We ran MS0 on WMoCuAl9 (space group P312) and found that its cell volume per atom is 15 Å³/atom.

When 3C-SiC (space group F-43m) is calculated with MACE-MPA-0 (machine-learned potential), the cell volume per atom is 11 Å³/atom. Experimentally, SiC (F-43m) has a volume of 10.35 Å³/atom (diffraction).

When L21 Co2MnSi (-1% isotropic strain within the (001) plane) is calculated with PET-OMat-S (machine-learned potential), the cell volume per atom is 11 Å³/atom. Experiment gives unstrained Co2MnSi (Fm-3m) a volume of 11.09 Å³/atom (diffraction).

When BaMgGa3 (space group I-4m2) is calculated with MACE-MPA-0 (machine-learned potential), the cell volume per atom is 24 Å³/atom.